When Si2Te (Cmcm) (at 2 GPa) is calculated with LDA, the density of states within about 0.2 eV of the Fermi level is 0.257 states/eV per atom. When Co4HfNbSi4 (Cmmm) (+1.6% uniaxial strain along [100]) is calculated with r²SCAN, the density of states within about 0.2 eV of the Fermi level is 0.434 states/eV per atom, the energy relative to the unstrained cell is 3.481 meV/atom and the uniaxial stress, positive in tension is 5.263 GPa. When Au₄P₂Sr (R3̄m, No. 166) is calculated with r²SCAN, the density of states within about 0.2 eV of the Fermi level is 0.170 states/eV per atom. When NPtTa₃ (Pmmm, No. 47) (keeping the V₃PtN lattice) is calculated with MS-PBEl, the density of states within about 0.2 eV of the Fermi level is 0.581 states/eV per atom. When hcp Ag (shear strain of +0.75% between the [112̄0] and [0001] directions) is calculated with HSE06, the density of states within about 0.2 eV of the Fermi level is 0.252 states/eV per atom, the mean Fermi velocity is 14.53 10⁵ m/s, the energy relative to the unstrained cell is 0.002 meV/atom and the shear stress is 0.095 GPa. When C₂Zr₃ (P3̄m1, No. 164) ((112̄0) biaxial strain, ε = +1.5%) is calculated with HSE06, the density of states within about 0.2 eV of the Fermi level is 0.424 states/eV per atom, the energy relative to the unstrained cell is 6.700 meV/atom and the mean in-plane stress, positive in tension is 4.440 GPa. When CrB-type GeY is calculated with r²SCAN, the density of states within about 0.2 eV of the Fermi level is 0.456 states/eV per atom and the mean Fermi velocity is 4.974 10⁵ m/s. When Zr4TiCu (P4/mmm) is calculated with r2SCAN+SOC, the density of states within about 0.2 eV of the Fermi level is 1.168 states/eV per atom. We ran SCAN+rVV10 on TiZn₃ (P6₃/mmc, No. 194) and found that its density of states within about 0.2 eV of the Fermi level is 0.452 states/eV per atom. We ran r2SCAN+D3(BJ)-ATM on Cu₄Ti₃ (I4/mmm, No. 139) ((001) plane strained biaxially by +2%, remaining dimensions unchanged) and found that its density of states within about 0.2 eV of the Fermi level is 0.406 states/eV per atom, its spin polarisation near the Fermi level is -6.58 % and its largest spin moment on one atom is 0.392 μB. Experiment gives unstrained Cu4Ti3 (I4/mmm) an ordered moment of 0.17 μB (single crystal, for Ti, 5 K, single-crystal neutron diffraction). When GePt (P3m1, No. 156) is calculated with GGA-PBEsol, the density of states within about 0.2 eV of the Fermi level is 0.533 states/eV per atom. When Cu3Au-type CdPt₃ is calculated with OFR2, the density of states within about 0.2 eV of the Fermi level is 0.971 states/eV per atom. When D019 AlZr₃ is calculated with GGA-PBEsol, the density of states within about 0.2 eV of the Fermi level is 0.848 states/eV per atom. We ran HSE06 on L12 Pd₃Ti (uniaxially strained by -3% along [111]) and found that its density of states within about 0.2 eV of the Fermi level is 0.290 states/eV per atom, its mean Fermi velocity is 3.279 10⁵ m/s, its energy relative to the unstrained cell is 13.11 meV/atom and its uniaxial stress, positive in tension is -9.559 GPa. We ran r²SCAN on V5Ni (Cmmm) and found that its density of states within about 0.2 eV of the Fermi level is 1.084 states/eV per atom. When IrMgRhSc (F4̄3m, No. 216) is calculated with GGA-PBEsol, the density of states within about 0.2 eV of the Fermi level is 0.421 states/eV per atom, the mean Fermi velocity is 7.490 10⁵ m/s, the shear modulus (Hill average) is 72.68 GPa, the Young's modulus (Hill average) is 188.7 GPa, the elastic constant C11 is 235.8 GPa and the elastic constant C12 is 115.4 GPa. When Ag₂In₂LaMg (P3̄m1, No. 164) (keeping the SrMgAg₂In₂ lattice) is calculated with GGA-PBEsol, the density of states within about 0.2 eV of the Fermi level is 0.619 states/eV per atom, the Drude plasma energy (mean over directions) is 4.534 eV, the Drude plasma energy (in the basal plane) is 4.746 eV, the Drude plasma energy (along c) is 4.076 eV, the resistivity times mean free path, ρλ (mean over directions) is 13.94 10⁻¹⁶ Ω m² and the resistivity times mean free path, ρλ (in the basal plane) is 13.00 10⁻¹⁶ Ω m². When hexagonal FeGe (P6/mmm, No. 191) is calculated with HISS, the density of states within about 0.2 eV of the Fermi level is 0.248 states/eV per atom, the spin polarisation near the Fermi level is 7.96 % and the largest spin moment on one atom is 2.954 μB. As measured, FeGe (P6/mmm) has an ordered moment of 1.7 μB (for Fe, roughly). We ran GGA-PBEsol on PtRh₂Zn₃Zr₃ (P6̄2m, No. 189) and found that its density of states within about 0.2 eV of the Fermi level is 0.700 states/eV per atom, its shear modulus (Hill average) is 47.21 GPa, its Young's modulus (Hill average) is 128.9 GPa, its elastic constant C11 is 227.4 GPa, its elastic constant C12 is 135.7 GPa and its elastic constant C13 is 137.9 GPa. When Ir₂Na (Fd3̄m, No. 227) is calculated with r²SCAN, the density of states within about 0.2 eV of the Fermi level is 1.493 states/eV per atom, the Drude plasma energy (mean over directions) is 3.991 eV and the resistivity times mean free path, ρλ (mean over directions) is 11.88 10⁻¹⁶ Ω m². We ran HISS on LaYRhNi (Amm2) and found that its density of states within about 0.2 eV of the Fermi level is 0.540 states/eV per atom and its mean Fermi velocity is 4.695 10⁵ m/s. We ran HSE06 on CoMo₂ (I4/mcm, No. 140) (keeping the Ta₂Co lattice) and found that its density of states within about 0.2 eV of the Fermi level is 0.705 states/eV per atom. When Ti3Ir2NiAl3 (P-62m) (+4.5% biaxial strain in the (0001) plane) is calculated with BEEF-vdW, the density of states within about 0.2 eV of the Fermi level is 0.699 states/eV per atom, the energy relative to the unstrained cell is 52.81 meV/atom and the mean in-plane stress, positive in tension is 11.73 GPa. We ran HSE06 on HfCuPtPd (Pmmm) and found that its density of states within about 0.2 eV of the Fermi level is 0.526 states/eV per atom and its mean Fermi velocity is 4.316 10⁵ m/s.